Simulation summary

O6 Pb2 Ta1 Y1 (Amm2), +4.5% uniaxial strain along [010] | r²SCAN+rVV10 | mean electron effective mass 0.44 m_e
PtLi (Pm-3m) | PET-OMat-S (machine-learned potential) (remark: without LO-TO splitting) | highest zone-center phonon frequency 424 cm-1
O3 Sr1 Ti1 (Amm2) | PET-OMAD-S (machine-learned potential) | volume 11.8 Å³/atom; vs expt.: O3 Sr1 Ti1 (Pm-3m): volume 11.85 Å³/atom (diffraction)
K1 Nb1 O3 (P4mm), +2.25% biaxial strain in the (001) plane, other dimensions held | PBE | theoretical band gap 1.53 eV
NbWS4, sheet, +2.4% biaxial strain in its plane | MS2 | density of states within about 0.2 eV of the Fermi level 0.388 states/eV per atom
Fe1 Ge5 O14 Sr3 (C2) | PBE+U | largest spin moment on one atom 3.740 μB
O6 Sn5 Zn1 (P4mm) | r²SCAN+D3(BJ) | volume 17.1 Å³/atom
Ge4 Si3 Sn1 (P-43m), -1% biaxial strain in the (001) plane | GFN1-xTB (tight binding) | volume 23.8 Å³/atom
Au1 Pb4 Rh1 (I422), +0.8% uniaxial strain along [110] | PET-OMAD-S (machine-learned potential) | volume 23.4 Å³/atom
zinc-blende GaN | HSE06@PBE | theoretical smallest direct gap 3.023 eV; vs expt.: band gap 3.3 eV (zincblende, low temperature)
TiNbN2 (P3m1) | r2SCAN | density of states at the Fermi level 0.671 states/eV per atom | mean Fermi velocity 3.088 10⁵ m/s
AuFeO2 (C2/m) | LDA | density of states within about 0.4 eV of the Fermi level 0.827 states/eV per atom | largest spin moment on one atom 3.103 μB